Calculated properties

Task: estimate the GGA-PBEsol result for AgLi5AlSn (R3m) (-2.4% uniaxial strain along [0001]).
Answer: V/N 16.3 Å³/atom

Task: estimate the PET-OMat-S (machine-learned potential) result for ordered Cd₀.₈Hg₀.₂Se (R3m, rhombohedral).
Answer: V/N 30.1 Å³/atom

Q: What does AM05 give for ordered In₀.₂Al₀.₈N (R3̄m, rhombohedral) (-2.25% (0001) biaxial strain)?
A: The calculated minimum direct energy gap is 3.190 eV.
Measurements on In0.2Al0.8N (alloy, P63mc) find a band gap of 4.44 eV (film, in the basal plane, 300 K, spectroscopic ellipsometry).

Task: estimate the r²SCAN result for wurtzite gallium antimonide (+1.2% axial strain in the [112̄0] direction).
Answer: strain energy 1.072 meV/atom and tension-positive uniaxial stress 1.058 GPa

Q: What does GGA-PBE give for Pb2HfZrO6 (R3m)?
A: The isotropic shear modulus μ (Hill approximation) is 56.53 GPa, the Hill-averaged Young's modulus is 147.2 GPa, the single-crystal elastic constant C11 is 228.6 GPa, the single-crystal elastic constant C12 is 95.36 GPa and the single-crystal elastic constant C13 is 74.58 GPa.

Task: estimate the GGA-PBE result for Cu₅Ni (P3̄m1, trigonal) (remark: doubtful: it includes the strain energy of another functional's geometry).
Answer: E_form 0.02 eV per atom

Q: What does PBE0 give for HfSi₄C₅ (P3m1, trigonal) (keeping the GeSi₄C₅ lattice)?
A: The calculated minimum direct energy gap is 2.357 eV.

Task: estimate the r2SCAN+D4 result for Cs₂O₆IBr (Cm, monoclinic).
Answer: me* 0.65 m0

Task: estimate the SevenNet-l3i5 (machine-learned potential) result for SnMg₂SiN₄ (C2, monoclinic) (+1.2% (001) biaxial strain).
Answer: strain energy 2.847 meV/atom and mean in-plane stress (negative in compression) 3.011 GPa

Task: estimate the CHGNet 0.3.0 (machine-learned potential) result for AlTi₃HfN₃ (P3̄m1, trigonal) (+0.5% axial strain in the [0001] direction).
Answer: V/N 12.1 Å³/atom

Task: estimate the LDA result for Si₂CGe (Cm, monoclinic).
Answer: mean density of states in a window of roughly ±0.2 eV centred on EF 0.130 states/eV per atom

Q: What does GGA-PBE give for Cu₂CaO₂ (I4₁/amd, tetragonal) (ε_biax = +2% in the (001) plane, all other strains zero)?
A: The nearest-neighbor distance averaged over all atoms is 1.950 angstrom, the shortest Cu–neighbor distance in the first coordination shell is 1.865 angstrom and the maximum distance from Cu to its first-shell neighbors is 1.865 angstrom.

Q: What does GGA-PBEsol give for 4H-silicon carbide (-0.8% axial strain in the [0001] direction)?
A: The minimum optical phonon frequency ω_min at the Γ point (imaginary modes negative) is 188.6 cm-1 and the average high-frequency dielectric constant is 7.190.
Experiment gives unstrained SiC (4-layer polytype, P63mc) an electronic permittivity of 6.78 (along c, fit to measured refractive indices).

Q: What does GGA-PBE give for SnHf₂SiO₈ (I4̄m2, tetragonal) (+1.2% axial strain in the [110] direction)?
A: The me* is 0.55 m0.

Task: estimate the PBE+D3(BJ) result for Ga₂In₂S₃Se (P3m1, trigonal).
Answer: V/N 24.5 Å³/atom

Q: What does MACE-MPA-0 (machine-learned potential) give for Mg₄As₂O₉ (P3̄, trigonal) (P3̄-ordered, unlike-pair fraction 25%)?
A: The E_form is -1.93 eV per atom.

Q: What does MS2 give for KFeTe2 (C2/c)?
A: The largest local spin magnetic moment μ_spin is 3.118 μ_B.

Q: What does GGA-PBEsol give for NiPtCoFe₅ (P4/mmm, tetragonal) (+1.6% axial strain in the [010] direction)?
A: The unit-cell parameter c is 7.233 angstrom, the density ρ is 10.48 g cm⁻³, the nearest-neighbor distance averaged over all atoms is 2.473 angstrom, the shortest Pt–neighbor distance in the first coordination shell is 2.547 angstrom, the maximum distance from Pt to its first-shell neighbors is 2.651 angstrom and the strain averaged over the two transverse directions is -0.716 %.

Task: estimate the MACE-MPA-0 (machine-learned potential) result for NiPtHf₂Si₂ (P2₁/m, monoclinic) (remark: without LO-TO splitting).
Answer: ω_max(Γ) 353 cm-1

Q: What does GGA-PBE give for ordered Sn₀.₂₅Si₀.₂₅Ge₀.₅ (Pmm2, orthorhombic) (at p = 3 GPa)?
A: The maximum distance from Ge to its first-shell neighbors is 2.603 angstrom and the volume change is -4.757 %.

Task: estimate the GGA-PBEsol result for WVO₅ (Pmn2₁, orthorhombic).
Answer: mean density of states in a window of roughly ±0.4 eV centred on EF 0.256 states/eV per atom, spin polarisation in the vicinity of the Fermi level 62.50 % and largest local spin magnetic moment μ_spin 0.670 μ_B

Task: estimate the r²SCAN result for PtCo₃Fe₄ (Cmmm, orthorhombic).
Answer: V/N 12.1 Å³/atom

Task: estimate the GFN1-xTB (tight binding) result for wurtzite Si₀.₅Ge₀.₅ (+1.6% (101̄0) biaxial strain) (remark: without LO-TO splitting).
Answer: ω_max(Γ) 326 cm-1
When Si0.5Ge0.5 (diamond-type random alloy, Fd-3m) is measured, the highest zone-centre phonon is 490 cm⁻¹ (film, 300 K, Raman scattering).

Q: What does GGA-PBEsol give for Cu2InGaO4 (P-3m1)?
A: The E_form is -1.22 eV per atom.

Task: estimate the GGA-PBE result for ordered GaP₀.₅As₀.₅ (P3m1, trigonal) (keeping the In₂PAs lattice).
Answer: nearest-neighbor distance averaged over all atoms 2.603 angstrom and average distance from the Ga site to its 4 nearest neighbors 2.631 angstrom

Q: What does rigid-ion Morse (force field) give for GeSi2O6 (C222) (+0.5% uniaxial strain along [010])?
A: The strain energy is 0.126 meV/atom and the tension-positive uniaxial stress is 0.538 GPa.

Task: estimate the GGA-PBE result for a nanosheet of CrWO₆ (keeping the WMoO₆ lattice) (remark: doubtful).
Answer: nearest-neighbor distance averaged over all atoms 1.738 angstrom, height difference Δz between the highest and lowest atoms 6.066 angstrom and average distance from the Cr site to its 5 nearest neighbors 1.866 angstrom

Task: estimate the HSE03 result for Ge2Sc2Te5 (P-3m1).
Answer: calculated VBM–CBM gap 0.91 eV

Task: estimate the PBEsol+D3(BJ) result for In4AlBPAs5 (Cm).
Answer: V/N 23.6 Å³/atom

Q: What does MACE-MPA-0 (machine-learned potential) give for Fe₂BiTiO₆ (R3, rhombohedral) (shear strain of +1.12% between the [112̄0] and [0001] directions) (remark: not the ground state)?
A: The strain energy is 0.101 meV/atom and the shearing stress (τ) is 0.249 GPa.

Task: estimate the r²SCAN result for NiPtSi₂ (Pm, monoclinic) (shear strain of +4.5% between the [100] and [010] directions).
Answer: nearest-neighbor distance averaged over all atoms 2.319 angstrom, shortest Ni–neighbor distance in the first coordination shell 2.278 angstrom and maximum distance from Ni to its first-shell neighbors 2.878 angstrom

Task: estimate the PET-OMat-S (machine-learned potential) result for GaIn₂P₃ (P3m1, trigonal) (+1% (0001) biaxial strain).
Answer: V/N 24.9 Å³/atom